Simulation summary

compound & space group & case & measured & theory & remark & result \\
\hline
Li2RaSiSe4 & I-42m & - & - & PET-MAD-S 1.6 (machine-learned potential) & - & volume 27 Å^3/atom \\
ordered Ta$_{0.5}$Nb$_{1.5}$Se & No. 99 & (001) biaxial strain, ε = +3% & - & HSE12s+SOC & - & DOS within ~0.2 eV of E$_{F}$ 0.432 states/eV per atom \\
hexagonal LiO & P63/mmc & +0.8% biaxial strain in the (10-10) plane & unstrained LiO (P63/mmc): highest zone-centre phonon = 790 cm⁻¹ (powder, Raman) & PBEsol & without LO-TO splitting & top zone-centre optical mode 823 cm⁻¹ \\
WAlO$_{4}$ & No. 12 & (010) biaxial strain, ε = -1% & - & HSE06 & - & computed bandgap energy 2.3 eV \\
B2 RuAl & - & - & - & optB88-vdW & - & DOS within ~0.2 eV of E$_{F}$ 0.815 states/eV per atom; average band velocity magnitude at E$_{F}$ 5.466 10⁵ m/s \\
AgMn$_{2}$TlTe$_{4}$ & No. 121 & - & - & r²SCAN & - & lowest q = 0 optical phonon frequency ν$_{opt}$ (minus sign if imaginary) 36.33 cm⁻¹ \\
Ru$_{2}$Co & No. 194 & - & - & PBEsol & - & volume 12 Å^3/atom \\
Zn$_{2}$SnSe$_{4}$ & No. 82 & at a pressure of 3 GPa & - & OFR2 & - & volume 23 Å^3/atom \\
ordered Mg$_{0.25}$Hg$_{0.75}$S$_{0.5}$Se$_{0.5}$ & No. 160 & - & - & r2SCAN+rVV10 & - & ΔH$_{f}$ -0.6 eV/atom \\
Cs$_{2}$MgBr$_{4}$ & No. 139 & - & - & r2SCAN+D3(BJ)-ATM & - & static ε$_{r}$ 7 \\
ordered Ta$_{0.5}$Nb$_{0.5}$C & No. 59 & - & - & PBEsol & - & DOS within ~0.2 eV of E$_{F}$ 0.321 states/eV per atom; G$_{H}$ 216.2 GPa; Young's modulus (Voigt–Reuss–Hill average) 532.9 GPa; ν (Hill average) 0.232; polycrystalline longitudinal sound velocity 7.422 km/s; aggregate shear-wave velocity V$_{S}$ 4.382 km/s \\
ZrSiC$_{2}$ & No. 156 & (0001) biaxial strain, ε = -1.2% & - & HSE06 & - & computed minimum vertical band gap 1.248 eV \\
YPtAl & No. 189 & - & - & WC & doubtful: the average over energy may be far from the value at the Fermi level itself, and can even change the other way & DOS within ~0.2 eV of E$_{F}$ 0.665 states/eV per atom \\
Au$_{2}$MgSiO$_{4}$ & No. 12 & - & - & PBEsol & - & G$_{H}$ 67.59 GPa; Young's modulus (Voigt–Reuss–Hill average) 179.3 GPa; ν (Hill average) 0.326; polycrystalline longitudinal sound velocity 5.272 km/s; aggregate shear-wave velocity V$_{S}$ 2.677 km/s \\
NbNiRhAl$_{3}$ & No. 139 & - & - & HSE06 & - & volume 14 Å^3/atom \\
CaMg2Sb2O8 & P-3 & - & - & HSE06 & without LO-TO splitting & top zone-centre optical mode 947 cm⁻¹ \\